{"compound": "YNa2KBrCl5", "space_group": "P1, #1", "method": "r²SCAN", "remark": "doubtful", "hole mass (harmonic mean over directions) [m_e]": 3.309}
{"compound": "CaB2SiO6", "space_group": "R-3, #148", "method": "MACE-MPA-0+D3(BJ) (machine-learned potential)", "shear modulus (Hill average) [GPa]": 83.61, "Young's modulus (Hill average) [GPa]": 211.8, "elastic constant C11 [GPa]": 385.0, "elastic constant C12 [GPa]": 97.22, "elastic constant C13 [GPa]": 80.33, "elastic constant C33 [GPa]": 175.7}
{"compound": "CuAuSrGe2", "space_group": "I-4m2, #119", "method": "GGA-PBEsol", "volume [Å³/atom]": 19.5}
{"compound": "SnInMg2Sr(100) slab", "space_group": "I4mm, #107", "system": "11.7 Å thin film", "method": "HSE", "remark": "doubtful: it includes the strain energy of another functional's geometry", "surface energy [J/m2]": 0.80}
{"compound": "Be2MgTe3", "space_group": "Cc, #9", "method": "PET-OMat-S+D3(BJ) (machine-learned potential)", "bulk modulus [GPa]": 51}
{"compound": "double perovskite ZrLa2MgO6", "system": "Hf at the Zr position (Hf_{Zr}), substitution level 1/4", "method": "GGA-PBEsol", "substitution energy [eV]": -0.24}
{"compound": "MnGa2O4", "space_group": "C2/m", "system": "(110) surface, 8.6 Å film", "method": "r²SCAN", "remark": "not the ground state", "largest spin moment on one atom [μB]": 4.318}
{"compound": "ZnSiO3", "space_group": "R3m, #160", "system": "N at the O position (N_{O}) (site 1 of 3), 4.76% N-doped", "method": "r²SCAN", "net spin moment of the cell [μB]": 1, "largest spin moment on one atom [μB]": 0.560}
{"compound": "Sn2V", "space_group": "P6222, #180", "method": "GGA-PBEsol", "bulk modulus [GPa]": 107}
{"compound": "Ga3In9SbSe11", "space_group": "P3, #143", "system": "distant dopant pair", "method": "LDA", "remark": "doubtful: it includes the strain energy of another functional's geometry", "interaction energy of the pair (negative for attraction) [eV]": -0.133}
{"compound": "In2AsSb", "space_group": "Pmc21, #26", "system": "neutral missing Sb atom (v_{Sb}), pure-element reservoirs, 32-atom supercell", "method": "GGA-PBEsol", "remark": "doubtful", "formation energy [eV]": 2.09}
{"compound": "CuPd2Co3Se8", "space_group": "R3m, #160", "system": "neutral Cu antisite on the Pd site (Cu_{Pd}) (4-fold site), calculated in a cell of 28 atoms", "method": "GGA-PBEsol", "density of states within about 0.4 eV of the Fermi level [states/eV per atom]": 0.457}
{"compound": "KHS(100) slab", "space_group": "Cmcm, #63", "system": "4.6 Å thin film", "method": "HSE", "theoretical smallest direct gap [eV]": 4.283}
{"compound": "Hf2TaNbC4", "space_group": "R-3m", "system": "neutral Ta vacancy, 32-atom cell", "method": "HSE", "remark": "doubtful: the average over energy may be far from the value at the Fermi level itself, and can even change the other way", "density of states within about 0.4 eV of the Fermi level [states/eV per atom]": 0.206}
{"compound": "MnIr3", "space_group": "Pm-3m", "system": "(111) surface, 4.4 Å film", "method": "r²SCAN", "surface energy [J/m2]": 2.19}
{"compound": "SnTaTi", "space_group": "I4/mmm, #139", "method": "TASK", "theoretical band gap [eV]": 0.00}
{"compound": "AuSrSi", "space_group": "P-3m1, #164", "method": "r²SCAN", "lattice constant a [Å]": 4.271, "lattice constant c [Å]": 9.330}
{"compound": "CuAuPt2(11-20) slab", "space_group": "P63/mmc, #194", "system": "6.9 Å thin film", "method": "HSEsol", "theoretical band gap [eV]": 0.00}
{"compound": "GeSeTe", "space_group": "Pmm2, #25", "system": "atomically thin sheet, N = 2 layers", "method": "r2SCAN+D3(BJ)", "density of states within about 0.2 eV of the Fermi level [states/eV per atom]": 0.286}
{"compound": "IrThSi3", "space_group": "I4mm, #107", "system": "neutral Si antisite on the Ir site (Si_{Ir}), calculated in a cell of 25 atoms", "method": "HSE", "density of states within about 0.4 eV of the Fermi level [states/eV per atom]": 0.340}
{"compound": "Hf3Mo2Pd", "space_group": "Cmmm", "system": "neutral Hf vacancy (14-fold site), 24-atom cell, from the pure elements", "method": "HSE", "remark": "doubtful: it includes the strain energy of another functional's geometry", "formation energy [eV]": 4.24}
{"compound": "GaBiO3", "space_group": "Cm, #8", "method": "DD-RSH-CAM", "theoretical band gap [eV]": 4.17}
{"compound": "tetragonal SrTiO3", "space_group": "I4/mcm", "system": "F substituting for O (6-fold site), 1 in 24", "method": "HSE", "theoretical widest gap near the Fermi level [eV]": 3.193, "theoretical gap between filled and empty levels [eV]": 0.000, "measured": "undoped SrTiO3 (perovskite, I4/mcm): band gap 3.26 eV (single crystal, 3 K, optical absorption)"}
{"compound": "Sn2Si5C(010) slab", "space_group": "Cm, #8", "system": "7.7 Å thin film", "method": "HSE", "remark": "doubtful", "electron affinity [eV]": 4.74}
{"compound": "rock-salt PuSb", "method": "mTASK", "magnetic moment [μB/atom]": 2.52, "measured": "saturation moment per atom 0.34 μB (single crystal, 5 K, SQUID magnetization)"}
{"compound": "rock-salt NpS", "system": "neutral missing S atom (v_{S}), supercell size: 32 atoms, chemical potential limit: S-rich", "method": "PBEsol+D3(BJ)-ATM", "remark": "doubtful: it includes the strain energy of another functional's geometry", "formation energy [eV]": 5.72}
{"compound": "Mo2Ta2Si2BC5", "space_group": "P3m1, #156", "system": "distant dopant pair", "method": "r²SCAN", "lattice constant a [Å]": 6.473, "lattice constant c [Å]": 8.386, "shortest distance between the two B atoms [Å]": 4.602}
{"compound": "stannite Cu2ZnSiTe4", "space_group": "I-42m", "system": "Ti substituting for Zn, 1 in 5", "method": "vdW-DF2", "remark": "doubtful: the moment doesn't fit the electron count, so bands are partly filled on this k-mesh", "net spin moment of the cell [μB]": 1.698, "largest spin moment on one atom [μB]": 1.240}
{"compound": "Al2AgLiS4", "space_group": "I-4, #82", "system": "neutral missing Al atom (v_{Al}) (site 2 of 2), calculated in a cell of 32 atoms", "method": "r²SCAN", "mean outward shift of the defect site's first shell of neighbours [Å]": -0.007, "largest shift of a host atom [Å]": 0.255}
{"compound": "Ca5ZnO6", "space_group": "C2/m", "system": "Bi substituting for Ca (site 3 of 3), 1 in 20", "method": "MS1", "remark": "doubtful: it includes the strain energy of another functional's geometry", "substitution energy [eV]": 6.40}
{"compound": "SiSTe", "space_group": "P21/c, #14", "method": "vdW-DF-cx", "remark": "doubtful: it includes the strain energy of another functional's geometry", "formation energy [eV/atom]": -0.34}
{"compound": "Al4Zn3Sr2Si", "space_group": "P-4m2, #115", "system": "neutral missing Al atom (v_{Al}) (site 1 of 3), calculated in a cell of 30 atoms", "method": "r2SCAN+D3(BJ)-ATM", "density of states within about 0.4 eV of the Fermi level [states/eV per atom]": 0.346}